Calculated properties

- Ba1 Ni1 S2 (space group P4/nmm): revPBE N(E) within ~0.2 eV of E_F 0.481 states/eV per atom
- N2 Nb1 V1 (space group Pmm2): PET-OMAD-S (machine-learned potential) Voigt–Reuss–Hill shear modulus 208.4 GPa, VRH Young's modulus 509.3 GPa, polycrystalline Poisson's ratio ν (Hill average) 0.222, longitudinal sound speed in the polycrystalline material 8.841 km/s, transverse elastic wave velocity in the polycrystal 5.287 km/s, Debye temperature from elastic constants 820.5 K
- B1 Ga2 P3 (space group P3m1): r2SCAN meta-GGA computed energy band gap 1.08 eV
- Al2 O6 Sr1 Zr1 (space group R32), under 16 GPa: GGA-PBEsol atomic volume 9.4 Å³ per atom
- Fe2 O6 Sr1 Zr1 (space group P4/mmm), under 3 GPa: r2SCAN meta-GGA net spin moment 0.51 μB per atom
- ordered CaZr₀.₅Ti₀.₅O₃ (space group Amm2): GGA-PBE formation energy per atom -3.15 eV atom⁻¹
- Al1 N4 Sc2 Y1 (space group I4/mmm), uniaxially strained by +3% along [100]: GGA-PBEsol (remark: doubtful: the gap is so narrow that the bands may be inverted) hole conductivity effective mass (directional harmonic mean) 0.382 mₑ
- ordered Hf₀.₅Ti₀.₅O₂ (space group Cmmm): RPBE computed energy band gap 2.12 eV; vs measured: Hf0.5Ti0.5O2 (orthorhombic, Pbcn): optical gap = 3.42 eV (film, annealed, indirect allowed transition, XPS Hf:Ti 0.38:0.62, optical absorption)
- Au5 Sn1 (space group R32): PBE+D3(BJ) (remark: doubtful: it includes the strain energy of another functional's geometry) formation energy per atom -0.05 eV atom⁻¹; vs measured: formation enthalpy = -34.8 kJ/mol, or -0.0601 eV/atom (ζ′, hcp)
- Ag2 Li1 Sn1 (space group P4/mmm): GGA-PBEsol atomic volume 17.6 Å³ per atom; vs measured: Ag2 Li1 Sn1 (Fm-3m): volume = 17.90 Å³/atom (293 K, diffraction)
- ordered In₀.₅Ga₀.₅N (space group P3m1): revPBE computed direct band gap 0.261 eV; vs measured: In0.5Ga0.5N (alloy, wurtzite, P63mc): band gap = 1.75 eV (film, 295 K, optical absorption)
- κ-AlCo₃C: GGA-PBE atomic volume 10.2 Å³ per atom